PET-OMAD-S (machine-learned potential) gives tetragonal CaAl2S4 (calcium thioaluminate) (space group I422, No. 97) (ε_[100] = +1.6%, uniaxial) an average volume per atom of 21 Å³ per atom.
Measurements on Bi2OS2 (tetragonal layered, CeOBiS2 type, P4/nmm) at ambient pressure find a band gap of 0.99 eV (powder, diffuse reflectance). HSE12s predicts that tetragonal Bi2OS2 (space group P4/nmm, No. 129) (P = 2 GPa) has a calculated lowest direct bandgap of 1.204 eV.
r2SCAN meta-GGA gives tetragonal Mg4Ni3In (space group P4/mmm, No. 123) (at the lattice parameters of Mg4Pd3In) a nearest-neighbor distance averaged over all atoms of 2.755 Å and a mean distance between the Ni site and its first-shell neighbors of 2.869 Å.
MS2 gives tetragonal YScRh2Te2 (space group P-4m2, No. 115) an average volume per atom of 21 Å³ per atom.
Experimentally, InVO4 (Cmcm) at ambient pressure has a volume of 13.53 Å³/atom (diffraction). BLYP predicts that orthorhombic indium vanadate (P = 10 GPa) has an average volume per atom of 13 Å³ per atom.
QSGW gives KScHfTiO6 (space group F-43m) a calculated lowest direct bandgap of 3.503 eV.
r2SCAN meta-GGA gives trigonal TlHgSbBr6 (space group P312, No. 149) a ΔHf of -0.8 eV per atom.
r2SCAN meta-GGA predicts that orthorhombic AgAu3Al4O8 (space group Imm2, No. 44) (remark: doubtful) has a hole conductivity effective mass (directional harmonic mean) of 0.481 mₑ.
DFT (PBEsol) predicts that orthorhombic WMn2AlB4 (space group Pmmm, No. 47) has a bulk modulus K of 243 GPa.
DFT (PBEsol) predicts that monoclinic Sr2Ag2ZrSe4S (space group Cm, No. 8) has an average volume per atom of 24 Å³ per atom.
r2SCAN meta-GGA predicts that Ga2Si2O7 (space group C2/m) (-3.6% uniaxial strain along [001]) has a conduction-band effective mass of 0.40 mₑ.
DFT (PBEsol) predicts that triclinic Sr10N4SeS3 (space group P1, No. 1) (remark: without LO-TO splitting) has a top zone-centre optical mode of 405 1/cm.